Computed values

crystal & symmetry & case & functional & remark & result & observed \\
\hline
Cu1 F1 O1 & #33 & - & HSE06+D3(BJ) & - & formation energy -0.62 eV atom⁻¹ & - \\
C12 Hf1 & #225 & - & GGA-PBEsol & - & reflectivity R(λ = 589 nm) 63.95 %; 589 nm refractive index 2.834; 589 nm extinction coefficient 4.093; 193 nm refractive index 1.525; 193 nm extinction coefficient 1.970 & - \\
Ag2 K2 S4 Ti1 & #1 & - & r²SCAN & - & atomic volume 25.3 A^3/atom & - \\
B1 indium nitride & - & - & r²SCAN & without LO-TO splitting & highest optical phonon frequency at Γ 284 cm^-1 & InN (F-43m): highest zone-centre phonon = 457 cm⁻¹ (film, Raman scattering) \\
Nb3Co2NiSi3 & P3m1 & - & MACE-MPA-0 (machine-learned potential) & - & bulk modulus K 154 GPa & - \\
Hf1 Mo2 N4 V1 & #156 & - & PET-MAD-S 1.6 (machine-learned potential) & - & lowest Γ-point phonon frequency excluding acoustic modes (imaginary reported as negative) 107.5 cm^-1 & - \\
Al1 Co1 Ni1 & #107 & - & GGA-PBEsol & - & magnetization M 0.25 μB/atom & - \\
NbCrN & P4/nmm & -0.5% uniaxial strain along [110] & GGA-PBEsol & - & atomic volume 10.8 A^3/atom & unstrained NbCrN (P4/nmm): volume = 11.36 Å³/atom (diffraction) \\
TaMoCo & I4mm & - & HSE & doubtful; without LO-TO splitting & highest optical phonon frequency at Γ 260 cm^-1 & - \\
Al1 Co6 Ni1 & #123 & - & r²SCAN & - & bulk modulus K 181 GPa & - \\
Ni3 P2 & #127 & under an applied pressure of 6 GPa & r²SCAN & - & atomic volume 11.4 A^3/atom & - \\
Hg2 Mg5 S7 & #119 & - & HSE & - & formation energy -1.19 eV atom⁻¹ & - \\
Au2 Ge1 O4 Sr1 & #23 & under uniaxial strain of -3% in the [010] direction, other dimensions fixed & HSE & - & calculated lowest direct bandgap 2.043 eV; ΔE vs. the undeformed cell 6.836 meV atom⁻¹; uniaxial stress (+ tensile, − compressive) -4.055 GPa & - \\
H4SnNBr3 & R3 & - & r²SCAN & - & atomic volume 22.7 A^3/atom & - \\
Al1 B2 In1 N4 & #156 & - & MACE-MPA-0 (machine-learned potential) & - & G$_{Hill}$ 69.34 GPa; Hill-averaged Young's modulus 187.6 GPa; C$_{11}$ 310.5 GPa; C$_{12}$ 151.8 GPa; C$_{13}$ 130.9 GPa; C$_{33}$ 495.4 GPa & - \\
Hg2 Mg4 S1 Te5 & #156 & - & r²SCAN & - & atomic volume 25.9 A^3/atom & - \\
V3 W5 & #229 & ε_[111] = -1.2%, uniaxial & r²SCAN & - & atomic volume 14.8 A^3/atom & - \\
Ca1 Hf9 Mg2 P3 & #164 & - & r²SCAN & - & formation energy -0.22 eV atom⁻¹ & - \\
C4 Hf1 Si2 Zr1 & #156 & - & HSE06+BSE & - & median optical transition energy E$_{med}$ 4.333 eV & - \\
B1 Ce1 Ir3 & #221 & - & GGA-PBEsol & - & spin polarisation near the Fermi level 38.55 %; G$_{Hill}$ 60.33 GPa; Hill-averaged Young's modulus 167.1 GPa; C$_{11}$ 387.0 GPa; C$_{12}$ 168.4 GPa; C$_{44}$ 39.61 GPa & - \\
As1 F6 Li1 Rb2 & #225 & ε_[001] = -3.6%, uniaxial & HSE & - & calculated lowest direct bandgap 6.269 eV; hole effective mass (harmonic mean over directions) 2.281 m_0; ΔE vs. the undeformed cell 1.400 meV atom⁻¹; uniaxial stress (+ tensile, − compressive) -0.928 GPa & - \\
O6 Ru1 Sr3 & #12 & - & HSE & - & magnetization M 0.20 μB/atom & - \\
I2 Pd1 Te1 & #11 & under +1.5% shear between [100] and [010] & r²SCAN+D3(BJ) & - & ΔE vs. the undeformed cell 0.338 meV atom⁻¹; σ$_{shear}$ 0.241 GPa & - \\
Mg1 O2 Sn1 & #107 & - & LDA & - & G$_{Hill}$ 23.02 GPa; Hill-averaged Young's modulus 61.99 GPa; C$_{11}$ 113.5 GPa; C$_{12}$ 104.0 GPa; C$_{13}$ 30.55 GPa & - \\
N1 V4 & #221 & - & LDA & doubtful: it includes the strain energy of another functional's geometry & formation energy -0.61 eV atom⁻¹ & - \\
Li1 Nb1 Te2 & #194 & - & r²SCAN & - & formation energy -0.78 eV atom⁻¹ & - \\
Hf1 Mn2 Ta1 & #141 & - & GGA-PBEsol & - & atomic volume 14.4 A^3/atom & - \\
Rb2K2CdBi2 & R-3m & +2% biaxial strain in the (10-10) plane, other dimensions held & SevenNet-l3i5 (machine-learned potential) & - & ΔE vs. the undeformed cell 2.702 meV atom⁻¹; mean in-plane stress σ$_{∥}$ (positive = tensile) 0.405 GPa & - \\
C3 Hf3 N1 Zr1 & #38 & - & MN12-SX & - & calculated band gap 0.00 eV & - \\
Au1 Pd1 & #166 & biaxially strained by +3% in the (11$\bar{2}$0) plane & r²SCAN & - & D(E) averaged from about 0.2 eV below to about 0.2 eV above E$_{F}$ 0.628 states/eV per atom; Fermi-surface average of v$_{F}$ 5.253 10⁵ m/s; ΔE vs. the undeformed cell 20.68 meV atom⁻¹; mean in-plane stress σ$_{∥}$ (positive = tensile) 6.634 GPa & - \\
Hg2 Mg1 Se6 Zn3 & #8 & - & GGA-PBEsol & - & calculated band gap 0.28 eV & - \\
Hf1 Ni1 O6 Sr2 & #123 & biaxially strained by -2.25% in the (110) plane & r²SCAN & - & atomic volume 12.2 A^3/atom & - \\